DFT results

BaEuWO5 (space group Pnma) by HSE06 -> calculated direct band gap 1.26 eV
BaBi2S4 (space group Pnma) by HSE06 -> calculated direct band gap 2.26 eV, density 5.94 g/cc, formation energy with respect to competing phases -45 meV per atom
KLa2GdO4I2 (space group P4/mmm) by HSE06 -> calculated direct band gap 3.61 eV, calculated energy gap including spin-orbit interaction 3.59 eV
Mg3Ta3N7 (space group R3) by HSE06 -> calculated direct band gap 2.98 eV, density 8.22 g/cc, formation energy with respect to competing phases 58 meV per atom
PrClF2 (space group Pnma) by HSE06 (remark: 4f levels left out) -> calculated direct band gap 6.42 eV
Be2Sc2Al4O11 (space group C2/c) by r2SCAN -> calculated direct band gap 4.92 eV
Ni3MnO4 (space group I4/mmm) by r2SCANh -> calculated direct band gap 2.38 eV, density 6.49 g/cc, formation energy with respect to competing phases 19 meV per atom
B2ONH (space group C2/m) by HSE06 -> calculated direct band gap 6.49 eV
stibiocolumbite (NbSbO4) by HSE06 -> calculated direct band gap 3.83 eV, calculated energy gap including spin-orbit interaction 3.72 eV [experimental value: band gap = 3.12 eV (powder), band gap = 3.1 eV (powder, diffuse reflectance)]
Tl2ThBr6 (space group C2/c) by HSEsol -> calculated direct band gap 4.02 eV, calculated energy gap including spin-orbit interaction 3.82 eV, density 6.54 g/cc, formation energy with respect to competing phases -24 meV per atom
Cu2InAlSe3S (space group P1) by HSE06 -> calculated direct band gap 1.63 eV
HgIn2O4 (space group Fd-3m) by HSE06 -> calculated direct band gap 1.73 eV, calculated energy gap including spin-orbit interaction 1.60 eV
In3W4Se11 (space group P3) by HSE06 -> calculated direct band gap 0.69 eV, calculated energy gap including spin-orbit interaction 0.41 eV
LiBeSnPN4 (space group I-4) by HSE06 -> calculated direct band gap 4.67 eV
ordered Mg0.8Cd0.2O (space group P21/m) by r2SCANh -> calculated direct band gap 3.82 eV, density 4.06 g/cc, formation energy with respect to competing phases 110 meV per atom
LaLuO3 (space group Cm) by HSE06 -> calculated direct band gap 4.96 eV [experimental value: LaLuO3 (Pnma): optical gap = 5.6 eV (at an unstated temperature, on a single crystal)]